First-principles data

In experiments on ZnGa2O4 (Fd-3m), the refractive index is 1.936 (spinel, single crystal, at 800 nm, ellipsometry). Calculations on spinel zinc gallate with r2SCAN meta-GGA (remark: of the electrons alone, at long wavelengths) yield an optical refractive index of 1.95. Measurements on ZnSiAs2 (I-42d) find a band gap of 1.7 eV. Calculations on chalcopyrite zinc silicon arsenide (on the r2SCAN structure) with r2SCAN with independent particles and HSE06's gap, where absorption reaches 1 per μm yield a calculated optical band gap of 2.16 eV. When CaO (Fm-3m) is measured, the formation enthalpy is -635.1 kJ/mol, or -3.291 eV/atom (cubic, 298 K). With HSEsol, we obtain for calcium oxide (CaO) a heat of formation of -3.10 eV/atom. With r2SCANh, we obtain for NbFeSb [F-43m] a bulk modulus B of 188 GPa.